Compound & Symmetry & Case & Functional & Remark & Result & measured \\
\hline
InBPSb & R3m & - & rev-vdW-DF2 & - & average DOS within approximately ±0.2 eV of the Fermi level 0.338 states/eV per atom; average v$_F$ 8.347 10⁵ m/s & - \\
ZrTaCN & R3m, rhombohedral & under biaxial strain of +4.5% in the (0001) plane, other dimensions fixed & DFT (PBE) & - & average DOS within approximately ±0.2 eV of the Fermi level 0.350 states/eV per atom; average v$_F$ 6.665 10⁵ m/s; energy difference ΔE with respect to the unstrained lattice 86.66 meV per atom; mean biaxial stress (tension positive) 23.99 GPa & - \\
TiWS$_3$Se & P3m1, trigonal & - & GFN1-xTB (tight binding) & - & average DOS within approximately ±0.2 eV of the Fermi level 0.331 states/eV per atom; Voigt–Reuss–Hill shear modulus 21.92 GPa; VRH Young's modulus 58.57 GPa; C$_{11}$ 161.1 GPa; C$_{12}$ 41.24 GPa; C$_{13}$ 16.80 GPa & - \\
La2Sc2Si3 & P-6m2 & at 1.5 GPa & DFT-LDA & - & average DOS within approximately ±0.2 eV of the Fermi level 1.108 states/eV per atom & - \\
Cd$_2$SbPTe$_6$ & Cm, monoclinic & - & MS2 & - & average DOS within approximately ±0.2 eV of the Fermi level 0.352 states/eV per atom & - \\
Be$_2$Hf$_2$AlSb & P$\bar{6}$m2, hexagonal & -1.6% isotropic strain within the (0001) plane & DFT-LDA & - & average DOS within approximately ±0.2 eV of the Fermi level 0.141 states/eV per atom; energy difference ΔE with respect to the unstrained lattice 6.724 meV per atom; mean biaxial stress (tension positive) -4.420 GPa & - \\
CoNiAl$_2$ & P4/mmm, tetragonal & - & DFT (PBEsol) & - & average DOS within approximately ±0.2 eV of the Fermi level 0.538 states/eV per atom; average v$_F$ 4.219 10⁵ m/s; spin polarisation near the Fermi level 13.72 %; maximum site-projected spin moment 0.458 Bohr magnetons & - \\
Ba$_2$FeWO$_6$ & Fm$\bar{3}$m, cubic & - & DFT (PBEsol) & - & average DOS within approximately ±0.2 eV of the Fermi level 0.233 states/eV per atom; spin polarisation near the Fermi level -100 %; maximum site-projected spin moment 3.652 Bohr magnetons & Ba2FeWO6 (I4/m): ordered moment 3.49 μB (for Fe, 10 K, neutron powder diffraction) \\
TiPbCSn & P3m1, trigonal & at 4 gigapascals & DFT (PBEsol) & - & average DOS within approximately ±0.2 eV of the Fermi level 0.719 states/eV per atom & - \\
ordered PdNiGe$_{0.5}$Si$_{1.5}$ & Pm, monoclinic & -0.75% isotropic strain within the (010) plane & TPSS & - & average DOS within approximately ±0.2 eV of the Fermi level 0.257 states/eV per atom & - \\
FeNi & P4/mmm & on the lattice of FePd & SCAN & - & average DOS within approximately ±0.2 eV of the Fermi level 0.901 states/eV per atom; average v$_F$ 4.073 10⁵ m/s; spin polarisation near the Fermi level -64.92 %; maximum site-projected spin moment 3.173 Bohr magnetons & unstrained Fe0.5Ni0.5 (alloy, Fm-3m): ordered moment 2.54 μB (single crystal, for Fe, 300 K, disordered, neutron scattering) \\
AgNaO & P4/mmm, tetragonal & at 2.5 gigapascals & DFT (PBEsol) & doubtful & average DOS within approximately ±0.2 eV of the Fermi level 0.071 states/eV per atom & - \\